Computed values

Within PBEsol, the (100) surface of TaNbP2 (Imm2) (5.0 Å film) is found to have a work function Φ of 4.6 eV.
a (100)-oriented PtAuSn8 surface (C222, no. 21) (12.9-Å-thick slab) was studied in optB86b-vdW (remark: doubtful: the cells may differ in a second way, such as a distortion that only some of them made, so their differences needn't come from the stated change), where its work function Φ equals 4.3 eV.
Within PBE, iodine at the selenium position (6-fold site) in a sheet of Bi2Sb2As2Se2Te7 (1/4 substitution) (remark: doubtful) is found to have a work function Φ of 4.2 eV.
Within PBE, a (100)-oriented In3NAs2 surface (I-4m2, no. 119) (6.1-Å-thick slab) is found to have a work function Φ of 4.6 eV.
Within PBEsol, a (100)-oriented TaRuN surface (P4/nmm, no. 129) (4.5-Å-thick slab) is found to have a work function Φ of 4.0 eV.
The (010) surface of orthorhombic NiGe (Pnma) (6.9 Å film) was studied in PBEsol, where its work function Φ equals 4.7 eV.
a (111)-oriented Cu3Ni surface (Pm-3m, no. 221) (4.1-Å-thick slab) was studied in WC, where its work function Φ equals 5.0 eV.
The (010) surface of TiTaAl4 (Amm2) (3.9 Å film) was studied in optB88-vdW, where its work function Φ equals 4.4 eV.
a (11-20)-oriented ordered Hf0.5Zr0.5 surface (P-6m2, no. 187) (9.5-Å-thick slab) was studied in PBE, where its work function Φ equals 3.1 eV.
a (111)-oriented PdRu3 surface (Pm-3m, no. 221) (8.7-Å-thick slab) was studied in PBEsol, where its work function Φ equals 5.2 eV.
a (110)-oriented V surface (Im-3m, no. 229) (12.6-Å-thick slab) was studied in r2SCAN, where its work function Φ equals 4.9 eV. Experiment gives V (Im-3m) a work function of 4.3 eV.
Within LDA, a (010)-oriented ordered TiSi0.5Ge0.5 surface (C2/m, no. 12) (7.3-Å-thick slab) is found to have a work function Φ of 4.2 eV.
Indium at the tin position (next to 1 S and 5 Se) in a sheet of Sn2PtSSe5 (16.7% In doping) was studied in PBEsol (remark: doubtful), where its work function Φ equals 5.8 eV.
Within PBE, the (010) surface of RhSi (P21/c) (9.2 Å film) is found to have a work function Φ of 4.5 eV.
Within rev-vdW-DF2, a sheet of YTe3 (Cmcm, no. 63) (number of layers: 1) is found to have a work function Φ of 4.9 eV.
Within r2SCAN, a (100)-oriented PtNiGeSi surface (Pmn21, no. 31) (3.5-Å-thick slab) is found to have a work function Φ of 4.9 eV.
The (10-11) surface of AuInSn (R-3m) (8.0 Å film) was studied in r2SCAN, where its work function Φ equals 4.2 eV.
Within r2SCAN, a (110)-oriented Hf3C2N surface (I4/mmm, no. 139) (4.6-Å-thick slab) (remark: doubtful) is found to have a work function Φ of 2.6 eV.
a (001)-oriented beta-MoNi4 surface (7.0-Å-thick slab) was studied in PBE, where its work function Φ equals 4.7 eV.
a (11-20)-oriented AlB2-type ThAl2 surface (11.0-Å-thick slab) was studied in PBEsol, where its work function Φ equals 4.1 eV.
Within HSE06, a (0001)-oriented β-MoSi2 surface (P6222, no. 180) (6.6-Å-thick slab) is found to have a work function Φ of 4.2 eV. Experiment gives MoSi2 (I4/mmm) a work function of 4.5 eV (approximate mid-value of reported values).
Rhenium at the molybdenum position in a sheet of MoTe2 (25% Re doping) was studied in PBEsol, where its work function Φ equals 4.1 eV.
Within PBE, a (010)-oriented ordered W0.2Mo0.8 surface (Fmmm, no. 69) (6.7-Å-thick slab) is found to have a work function Φ of 4.5 eV.
a (110)-oriented Li2ZnGe surface (F-43m, no. 216) (10.8-Å-thick slab) was studied in r2SCAN, where its work function Φ equals 3.3 eV.
a (001)-oriented W2MoSi6 surface (C222, no. 21) (6.6-Å-thick slab) was studied in vdW-DF-C09, where its work function Φ equals 4.3 eV.
a (110)-oriented HfTi2N3 surface (I4/mmm, no. 139) (8.7-Å-thick slab) was studied in WC, where its work function Φ equals 2.3 eV.
Within r2SCAN, the (100) surface of NbWGe2Si2 (C2/m) (16.3 Å film) is found to have a work function Φ of 4.3 eV.
a (100)-oriented YB4 surface (P4/mbm, no. 127) (3.5-Å-thick slab) was studied in r2SCAN, where its work function Φ equals 3.5 eV. When YB4 (phase not stated) is measured, the work function is 3.45 eV (1890 K, effective work function, approximate, thermionic emission).
a (11-20)-oriented hcp Zr surface (9.6-Å-thick slab) was studied in r2SCAN+rVV10, where its work function Φ equals 3.2 eV. As measured, Zr (hcp, P63/mmc) has a work function of 4.1 eV (298.15 K).
a (10-10)-oriented HfN surface (P63/mmc, no. 194) (5.5-Å-thick slab) was studied in AM05, where its work function Φ equals 3.2 eV. As measured, HfN (Fm-3m) has a work function of 3.7 eV.
a (110)-oriented D03 Fe3Si surface (3.9-Å-thick slab) was studied in WC, where its work function Φ equals 4.6 eV.
a (110)-oriented Fe2CoAu surface (Pmmm, no. 47) (6.5-Å-thick slab) was studied in LDA, where its work function Φ equals 5.1 eV.